| Crystal | Space group | System | measured | Method | Remark | Result |
|---|---|---|---|---|---|---|
| MgEu2H6 | P-3m1 | - | - | WC | - | magnetic moment per atom 1.56 Bohr magnetons per atom |
| CeIrAl4Ga2 | P4/mmm | - | - | vdW-DF2 | - | calculated energy gap 0.00 eV |
| 6H-SiC | P63mc | +3.6% shear strain between [11-20] and [1-100] | unstrained SiC (6H, P63mc): band gap 3.0 eV (indirect) | DD-RSH-CAM | - | calculated energy gap 2.80 eV |
| YbBr2 | Pnnm | - | volume 33.46 Å³/atom (diffraction) | r2SCAN | doubtful: two programs disagree under PBEsol | average volume per atom 31.6 Å³/atom |
| Ru6TiSi5 | Cmmm | +1% [010] uniaxial strain | - | HSE06 | - | density of electronic states g(E) within roughly 0.4 eV on either side of the Fermi level 0.089 states/eV per atom; strain energy 1.134 meV/atom; applied uniaxial stress (σ > 0 for tension) 2.887 GPa |
| NiPt4Fe4 | I4/mmm | pressurized to 4 GPa | - | PBEsol | - | magnetic moment per atom 1.46 Bohr magnetons per atom |
| K5H4Cl | R-3m | - | - | PBEsol | without LO-TO splitting | highest Γ-point phonon frequency 749 cm-1 |
| GeSnSTe | P2/m | - | - | PET-OMAD-S (machine-learned potential) | - | lowest ω_opt(Γ) (< 0 if imaginary) -118.3 cm-1 |